DFT results

- orthorhombic HfWVIrO8 (space group Pmmm): MACE-MPA-0 (machine-learned potential) volume 11.8 Å³/atom
- rhombohedral Ag2BiNbO6 (space group R3): DFT-PBEsol density of states within about 0.4 eV of the Fermi level 0.478 states/eV per atom
- trigonal GaB5N5P (space group P3m1), neutral missing B atom (site 1 of 5), 48-atom cell: r2SCAN+rVV10 density of states within about 0.4 eV of the Fermi level 0.038 states/eV per atom
- monoclinic Cd2P3Cl (space group C2/c), (001) surface plane, 11.3 Å film: DFT-PBEsol (remark: doubtful: it includes the strain energy of another functional's geometry) surface energy 0.86 J/m2
- orthorhombic Pt3NiS4 (space group Pmmm), (110) surface plane, 14.9 Å film: DFT-PBE mean distance to the nearest neighbour 2.253 Å, distance between the film's outermost nuclei 13.47 Å, shortest distance between two atoms 2.105 Å
- MnO2, (100) film, about 9 Å thick, with S for the outermost O: DFT (LDA) largest spin moment on one atom 2.364 μB
- Ti2GeSi3 (space group P2/c): DFT-PBEsol shortest distance between two atoms 2.538 Å
- cubic perovskite potassium trifluoromagnesate (space group Pm-3m), Cu atom occupying a Mg lattice site, 1 in 7: PET-OMat-S (machine-learned potential) substitution energy 6.30 eV
- hexagonal GeSi3 (space group P-6m2), B atom occupying a Si lattice site (site 1 of 3), 1 in 24: DFT-PBEsol substitution energy 0.76 eV
- rhombohedral CdZnS2 (space group R3m), neutral missing Cd atom, 28-atom cell, from the pure elements: MS2 (remark: doubtful: it includes the strain energy of another functional's geometry) formation energy 3.61 eV
- ferroelectric orthorhombic hafnium(IV) oxide, (100) surface plane, 7.8 Å film: DFT-r2SCAN (remark: doubtful: a label or description may not fit the structure that was computed) theoretical smallest direct gap 4.587 eV; vs lab value: bulk HfO2 (monoclinic, P21/c): smallest direct gap 5.61 eV (powder, 300 K, diffuse reflectance)
- tetragonal gadolinium orthovanadate (space group I4_1/amd), (110) surface plane, 5.1 Å film: LAK net magnetic moment 1.17 μB/atom
- monoclinic Ni3Sn4 (space group C2/m), (001) surface plane, 15.3 Å film: DFT-PBE density of states within about 0.2 eV of the Fermi level 0.549 states/eV per atom
- tetragonal NiIrGe (space group P4/nmm): PET-OMat-S (machine-learned potential) formation energy -0.16 eV/atom
- monoclinic Ga4SeS3 (space group Cm): rev-vdW-DF2 hole mass (harmonic mean over directions) 0.360 m_e
- rhombohedral CoAg (space group R-3m), (11-20) surface plane, 9.5 Å film: DFT-r2SCAN density of states within about 0.2 eV of the Fermi level 0.604 states/eV per atom, spin polarisation near the Fermi level -57.26 %, largest spin moment on one atom 2.065 μB
- hexagonal tantalum(IV) carbide (space group P6_3/mmc): DFT-PBE formation energy -0.48 eV/atom; vs lab value: TaC (Fm-3m): formation enthalpy -35 kcal/mol (298 K)
- tetragonal Mg2SnSiN4 (space group I-4), (100) surface plane, 7.1 Å film: PBE+D3 (remark: doubtful: it includes the strain energy of another functional's geometry) surface energy 3.13 J/m2
- trigonal Ga2NAs (space group P3m1), (11-20) surface plane, 5.4 Å film: DFT-r2SCAN (remark: doubtful: it includes the strain energy of another functional's geometry) surface energy 0.43 J/m2
- cubic Ti6AgAu (space group Fm-3m), neutral missing Ti atom, 32-atom cell: DFT-PBE mean outward shift of the defect site's first shell of neighbours -0.051 Å, largest shift of a host atom 0.098 Å
- zinc-blende gallium mononitride (space group F-43m), (110) surface plane, 7.9 Å film: DFT-PBE theoretical band gap 1.63 eV; vs lab value: bulk GaN (zincblende, F-43m): band gap 3.3 eV (0 K, direct)
- Sc7Cl10 (space group C2/m), O substituting for Cl (site 2 of 5), 1 in 20: DFT-PBEsol lattice constant a 18.64 Å, lattice constant b 3.474 Å, lattice constant c 12.24 Å, mean distance from the doped site to its 3 nearest neighbours 1.983 Å, change in volume per atom -1.078 %
- monoclinic Al5GaNP2As3 (space group Cm), neutral Ga self-interstitial, 36-atom cell, from the pure elements: DFT-PBEsol (remark: doubtful: it includes the strain energy of another functional's geometry) formation energy 1.30 eV
- orthorhombic Fe3Co (space group Cmmm), (010) surface plane, 4.0 Å film: PET-OMat-S (machine-learned potential) surface energy 2.43 J/m2
- Ti3Cr3S (space group Cm), (010) surface, 11.4 Å film: DFT (LDA) (remark: doubtful) mean distance to the nearest neighbour 2.310 Å, distance between the film's outermost nuclei 10.17 Å, shortest distance between two atoms 2.215 Å
- orthorhombic WMoSe4 (space group Pmma), 2D sheet, 2 layers: DFT (LDA) theoretical smallest direct gap 1.368 eV; vs lab value: bulk WMoSe4 (alloy, P63/mmc): smallest direct gap 1.56 eV (optical absorption at room temperature)
- CoNiGeSi (space group P21), (100) surface, 4.5 Å film: DFT-PBEsol work function 4.76 eV
- Zr4N4Cl3Br, sheet: HSE06@PBE (remark: doubtful) electron affinity 4.06 eV
- monoclinic WMoIn2As2 (space group C2/m), (100) surface plane, 9.3 Å film: DFT-PBE theoretical band gap 0.00 eV
- monoclinic Si2GeSn (space group Cm), neutral missing Ge atom (next to 2 Ge and 2 Si), 36-atom cell, from the pure elements: DFT-PBE formation energy 2.59 eV
- Li2MnCoAs2 (space group P-4m2): DFT-PBE (remark: doubtful) lattice constant a 3.817 Å, lattice constant c 6.255 Å, density 5.057 g/cm³, mean distance to the nearest neighbour 2.502 Å, shortest distance between two atoms 2.409 Å
- C15 ZrFe2 (space group Fd-3m), Pt atom occupying a Fe lattice site, 1 in 16: DFT-PBEsol density of states within about 0.4 eV of the Fermi level 1.010 states/eV per atom, spin polarisation near the Fermi level -20.23 %, net spin moment of the cell 21.94 μB, largest spin moment on one atom 1.732 μB